{"compound": "Zn11AlSn", "space_group": "C2/m", "method": "r2SCAN", "electric field gradient (EFG) Vzz at aluminum nuclei [×10²¹ V/m²]": 0.73, "electric field gradient asymmetry η at the aluminum nucleus": 0.33, "size of the Al NMR quadrupolar coupling CQ [MHz]": 2.60, "maximum aluminum nuclear quadrupole resonance (NQR) frequency [MHz]": 0.763}
{"compound": "triclinic Mn2TiV3P6O24", "space_group": "P1, #1", "method": "r2SCAN+U", "density of states effective mass for electrons [m0]": 22, "effective conduction band density of states (300 K) [cm⁻³]": 2.6e+21, "energy separation to the next conduction band of the same spin [eV]": 0.01, "hole density-of-states effective mass [m0]": 11, "Nv at 300 K [cm⁻³]": 9.1e+20, "E(VB) − E(VB−1) in the spin channel of the valence-band maximum [eV]": 0.11}
{"compound": "orthorhombic Al8Co2Fe", "space_group": "Immm, #71", "method": "r2SCAN", "largest magnetic moment from the spin density integrated over an atomic sphere [Bohr magnetons]": 1.73}
{"compound": "monoclinic Y2ErCs3S6", "space_group": "C2/m, #12", "method": "r2SCAN+rVV10 shifted to the HSE06 gap", "long-wavelength refractive index": 2.17, "electronic contribution to the dielectric constant": 4.70, "589 nm refractive index": 2.26, "long-wavelength birefringence": 0.048, "Δn(589 nm)": 0.060, "Abbe number Vd": 16}
{"compound": "tetragonal GaCuPd2", "space_group": "I4/mmm, #139", "method": "r2SCAN", "size of the Cu NMR quadrupolar coupling CQ [MHz]": 10.4, "maximum copper nuclear quadrupole resonance (NQR) frequency [MHz]": 5.18, "electric field gradient (EFG) Vzz at gallium nuclei [×10²¹ V/m²]": -2.48, "electric field gradient asymmetry η at the gallium nucleus": 0.00, "size of the Ga NMR quadrupolar coupling CQ [MHz]": 10.3, "maximum gallium nuclear quadrupole resonance (NQR) frequency [MHz]": 5.13}
{"compound": "InSn4Bi", "space_group": "C2/m", "method": "r2SCAN", "R at λ = 450 nm [%]": 81, "R at λ = 550 nm [%]": 81, "R at λ = 633 nm [%]": 79, "R at λ = 650 nm [%]": 79}
{"compound": "bixbyite-type thallium(III) oxide", "method": "r2SCAN", "compression modulus [GPa]": 129, "expt.": "bulk modulus 147 GPa (powder, equation of state)"}
{"compound": "orthorhombic SnCu2Pt5", "space_group": "Pbam, #55", "method": "r2SCAN", "400–700 nm absorption cross section per volume of a sphere in water in the small-particle limit [μm²/μm³]": 17, "700–1350 nm absorption cross section per volume of a sphere in water in the small-particle limit [μm²/μm³]": 3.3}
{"compound": "trigonal K3As2Br6Cl3", "space_group": "P-3m1, #164", "method": "HSE06", "calculated bandgap energy [eV]": 2.60}
{"compound": "triclinic MoF4 (molybdenum tetrafluoride)", "space_group": "P1, #1", "method": "r2SCAN+U+rVV10", "B/G ratio": 2.18, "longitudinal sound velocity vL [km s⁻¹]": 3.94, "transverse sound velocity [km s⁻¹]": 2.11, "mean sound velocity vm [km s⁻¹]": 2.35, "Debye temperature [K]": 303, "lower limit of lattice thermal conductivity [W/mK]": 0.85}
{"compound": "orthorhombic VIn2Br5", "space_group": "Fmm2, #42", "method": "r2SCAN+U+rVV10", "⟨q_Bader⟩(In) [e]": 0.75, "⟨q_Bader⟩(V) [e]": 1.58, "⟨q_Bader⟩(Br) [e]": -0.62}
{"compound": "tetragonal Ru2PrP2", "space_group": "I4/mmm, #139", "method": "r2SCAN", "free-carrier plasma frequency [eV]": 4.81, "Fermi velocity vF (rms) [×10⁵ m/s]": 6.32, "ρ0 × λ [×10⁻¹⁶ Ω m²]": 13.6, "minimum plasma frequency [eV]": 4.11, "ωp,max [eV]": 5.97, "resistivity scaling figure of merit ρλ for the best axis [×10⁻¹⁶ Ω m²]": 8.92}
{"compound": "rhombohedral PbMnSe2O8", "space_group": "R32, #155", "method": "r2SCAN+U", "site-projected magnetic moment of Mn [Bohr magnetons]": 4.31}
{"compound": "hexagonal In2Ni3Mg", "space_group": "P6/mmm, #191", "method": "r2SCAN", "average volume of magnesium atoms by Bader partitioning [Å³]": 7.6, "average volume of nickel atoms by Bader partitioning [Å³]": 17.3, "average volume of indium atoms by Bader partitioning [Å³]": 20.3}
{"compound": "tetragonal Rh3CoLa2As4", "space_group": "P-4m2, #115", "method": "r2SCAN", "free-carrier plasma frequency [eV]": 2.17, "Fermi velocity vF (rms) [×10⁵ m/s]": 2.88, "ρ0 × λ [×10⁻¹⁶ Ω m²]": 34.8, "minimum plasma frequency [eV]": 1.57, "ωp,max [eV]": 2.42, "resistivity scaling figure of merit ρλ for the best axis [×10⁻¹⁶ Ω m²]": 29.4}
{"compound": "monoclinic Rh6NiCr2", "space_group": "C2/m, #12", "method": "r2SCAN", "nearest-neighbour bond length d(Cr–Rh) [Å]": 2.58, "nearest-neighbour bond length d(Ni–Rh) [Å]": 2.62, "shortest Rh–Rh bond length [Å]": 2.64}